Simulation summary

Compound  Space group  Case  Method  Remark  Result  lab value
GaIn3N4  P-43m  -  PBE  -  cell volume per atom 15 Å^3/atom  -
O2Sn  P6222  -  LAK  -  computed bandgap energy 2.6 eV  O2Sn (rutile, P42/mnm): band gap 3.5 eV
rocksalt ClLi  -  biaxial ε∥ = +2%, (110) plane  PET-OMAD-S (machine-learned potential)  -  cell volume per atom 17 Å^3/atom  unstrained ClLi (Fm-3m): volume 17.00 Å³/atom (diffraction)
GePd2  P63/mmc  under an applied pressure of 6 GPa  PBE  -  electronic density of states near the Fermi level (within about 0.2 eV) 0.490 states/eV per atom  -
GeO4Sn  I-4m2  under uniaxial strain of -1.2% in the [001] direction  r2SCAN  without LO-TO splitting  ω_max(Γ) 813 cm-1  -
Ge3N8Si3  R3  -3.6% [0001] uniaxial strain, lateral dimensions fixed  PBEsol  -  uniaxial stress (tension positive) -18.08 GPa  -
Na3S2Se  P4/mmm  -  r2SCAN  -  computed bandgap energy 0.0 eV  -
AlGa2InS6  R3  under uniaxial strain of +3% in the [11-20] direction  PBEsol0  -  computed Eg (direct) 2.832 eV  -
LaNb2O8Y  C2  -  PBE0@PBE  -  computed Eg (direct) 6.450 eV  -
Ge3Sn  P-4m2  biaxial ε∥ = -1%, (100) plane  GFN1-xTB (tight binding)  -  softest optical mode frequency at q = 0 (negative if unstable) 45.23 cm-1  -
InS  P63mc  -  r²SCAN+D3(BJ)-ATM  -  computed bandgap energy 1.3 eV  InS (β, orthorhombic, Pnnm): band gap 2.07 eV (indirect)
Sc3Zn2CdGa3O12  Cm  -3% uniaxial strain along [010]  PET-OMAD-S (machine-learned potential)  -  strain energy per atom 5.521 meV atom⁻¹; uniaxial stress (tension positive) -5.168 GPa  -
Al2HfMgO6  P4/mmm  -  r²SCAN+rVV10  -  cell volume per atom 9 Å^3/atom  -
CGe  P-6m2  -  r²SCAN+rVV10  doubtful: it includes the strain energy of another functional's geometry  relative total energy (Cm phase taken as zero) 919.5 meV atom⁻¹  -
As2SeTe2  R3m  -  MS2  doubtful: it includes the strain energy of another functional's geometry  relative total energy (C2/m phase taken as zero) -32.71 meV atom⁻¹  -
GaNaO6Si2 clinopyroxene  -  under uniaxial strain of +0.75% in the [100] direction  PBE  -  cell volume per atom 11 Å^3/atom  unstrained GaNaO6Si2 (C2/c): volume 10.40 Å³/atom (145 K, diffraction)
AlB2-type B2Zr  P6/mmm  -  PBE+SOC  -  electronic density of states near the Fermi level (within about 0.2 eV) 0.100 states/eV per atom  -
AlAs3In3P  Pm  under an applied pressure of 4.5 GPa  LAK  -  me* 0.11 m₀  -
MnP-type FeAs  Pnma  -  revPBE  -  net spin moment 0.0 μ_B/atom  -
Sn  Pm-3m  -  LDA  doubtful  electronic density of states near the Fermi level (within about 0.2 eV) 0.552 states/eV per atom  -
AlBN2  P-62m  -  HSE06@PBE  -  computed Eg (direct) 3.961 eV  -
fluorite-type CoSi2  -  under an applied pressure of 6 GPa  PW91  -  cell volume per atom 12 Å^3/atom  CoSi2 (Fm-3m) at ambient pressure: volume 12.87 Å³/atom (diffraction)
Cd2SeTe  P3m1  -  HSE06  -  computed Eg (direct) 0.693 eV  -
Al3As2P  I-4m2  under uniaxial strain of +0.75% in the [100] direction  PBE+D3(BJ)  -  strain energy per atom 0.442 meV atom⁻¹; uniaxial stress (tension positive) 0.855 GPa  -
Al3Sb3Zr10  P-62m  biaxial ε∥ = -1.2%, (0001) plane  PBE  -  computed bandgap energy 0.0 eV  -
Al4Ni3Pt  Pm  under uniaxial strain of +2% in the [010] direction  PBE  -  cell volume per atom 13 Å^3/atom  -
GeNi8Si3  Imm2  -  PBEsol  -  electronic density of states near the Fermi level (within about 0.4 eV) 0.508 states/eV per atom  -
GaInN2  R3m  under uniaxial strain of +1% in the [0001] direction  GFN1-xTB (tight binding)  -  strain energy per atom 0.571 meV atom⁻¹; uniaxial stress (tension positive) 1.223 GPa  -
Sn2AsBr  Amm2  -  rVV10  -  cell volume per atom 29 Å^3/atom  -
L12 Au3Ag  Pm-3m  -  LDA  -  B0 172 GPa  -
CsLaMnO4  P4/nmm  -  r2SCAN  -  net spin moment 0.4 μ_B/atom  -
BiCuI6K2  Fm-3m  -  PBEsol  -  ΔHf -0.9 eV/atom  -